Calculated properties

| compound | space group | case | functional | remark | result | expt. |
|---|---|---|---|---|---|---|
| Ca2Ge | P6_3/mmc, hexagonal | - | PBE | - | N(E) within ~0.2 eV of E_F 0.084 states/eV per atom | - |
| SrBa2F6 | P-3m1, trigonal | +2.25% shear strain between [0001] and [11-20] | optB88-vdW | doubtful: it includes the strain energy of another functional's geometry | strain energy per atom 0.853 meV atom⁻¹ | - |
| Al2Se3 | R3, rhombohedral | +2.25% biaxial strain in the (0001) plane, other dimensions held | PBEsol | - | harmonic mean of the directional hole effective masses 1.294 m_e; strain energy per atom 6.931 meV atom⁻¹; mean in-plane normal stress in the tension-positive convention 2.017 GPa | - |
| Ba2ZnN2 | I4/mmm, tetragonal | - | HSE06@PBE | - | calculated bandgap 1.24 eV | - |
| matlockite-type BaFCl | P4/nmm | at 4.5 GPa | r²SCAN | doubtful | unit-cell parameter c 7.049 Å | BaFCl (E0_1 type, P4/nmm) at ambient pressure: a = 4.39, c = 7.23 Å |
| ZrAl2 | Fd-3m, cubic | - | PBE | - | cell volume per atom 17.8 Å³/atom | - |
| RuFe5Pt2 | Cmmm, orthorhombic | - | LDA | - | net magnetization 1.57 Bohr magnetons per atom | - |
| Cs2TiF6 | P-3m1, trigonal | - | r²SCAN | - | elastic stiffness c33 33.76 GPa; elastic stiffness c44 14.03 GPa; Poisson's ratio (Voigt–Reuss–Hill average) 0.295; longitudinal wave velocity of the polycrystalline aggregate 3.205 km s⁻¹; v_t (polycrystal) 1.729 km s⁻¹; Debye temperature (elastic) 217.9 K | - |
| LiPbTiH6 | P4_2/mmc, tetragonal | - | PET-OMat-S (machine-learned potential) | - | frequency of the highest optical mode at Γ in the computed cell 1886 1/cm; total-energy difference E − E(ordered F-43m) 39.93 meV atom⁻¹ | - |
| Pb2ZrTiO6 | Amm2, orthorhombic | at 5 GPa | PBEsol | - | longest Zr bond length in the first coordination shell 2.240 Å; relative volume change -3.825 % | - |
| Sb2SiO5 | Cmc21 | - | PBE | - | calculated smallest direct gap 2.854 eV | - |
| zinc-blende AlP | F-43m, cubic | +0.75% biaxial strain in the (001) plane | GFN1-xTB (tight binding) | without LO-TO splitting | top zone-centre optical mode 364 1/cm | unstrained AlP (zincblende, F-43m): zone-centre TO phonon = 54.5 meV |
| Y3GaN4 | R-3m | on the lattice of Y3ScN4 | B3LYP | - | calculated smallest direct gap 2.804 eV | - |
| In6SbAs2P3 | P31m | +2% biaxial strain in the (0001) plane | PBEsol0 | - | calculated smallest direct gap 0.477 eV | - |
| PbHgSe2 | R-3m | at 3 GPa | PBE | - | cell volume per atom 25.7 Å³/atom | - |
| Co2Cu | P-3m1, trigonal | +2% biaxial strain in the (0001) plane, other dimensions held | PBEsol | - | N(E) within ~0.2 eV of E_F 0.742 states/eV per atom; mean Fermi velocity ⟨v_F⟩ 3.716 10⁵ m/s; spin polarisation near the Fermi level -55.55 %; largest atomic spin magnetic moment 1.614 μB; mean in-plane normal stress in the tension-positive convention 9.226 GPa | - |
| BiTeCl | P6_3mc, hexagonal | -0.75% uniaxial strain along [0001] | MACE-MPA-0+D3(BJ) (machine-learned potential) | - | lowest ω_opt(Γ) (< 0 if imaginary) 24.79 1/cm | - |
| Li2NbAsO6 | R3, rhombohedral | +3% uniaxial strain along [0001] | PBE | doubtful | harmonic mean of the directional hole effective masses 2.283 m_e | - |
| Co2ZnSn | P4/mmm | spins ferromagnetic | LDA | - | N(E) within ~0.4 eV of E_F 0.718 states/eV per atom; largest atomic spin magnetic moment 0.001 μB | - |
| InNbS2Se2 | Pm | - | rev-vdW-DF2 | - | N(E) within ~0.2 eV of E_F 0.207 states/eV per atom | - |
| PbAl2SnO6 | R32, rhombohedral | - | MACE-MPA-0 (machine-learned potential) | - | lowest ω_opt(Γ) (< 0 if imaginary) -206.0 1/cm | - |
| beta-Y2Si2O7 | C2/m | - | PBE | - | a-axis length 6.914 Å; b 9.063 Å; unit-cell parameter c 4.782 Å; ρ_calc 3.920 g/cm^3; mean NN distance 1.756 Å; conventional unit-cell parameter β 102.0 ° | a = 6.873, b = 8.97, c = 4.718 Å (298 K, on the paper's own axes), density = 4.05 g/cm³ (keiviite, monoclinic, thortveitite group) |
| CaF2-type NiSi2 | - | - | LDA | - | cell volume per atom 12.8 Å³/atom | volume = 13.17 Å³/atom (diffraction) |
| LiNbO3 | R3m | - | PBE | - | static k value 23.7 | LiNbO3 (R3c): static permittivity = 28 (single crystal, 298 K, component along modulating field) |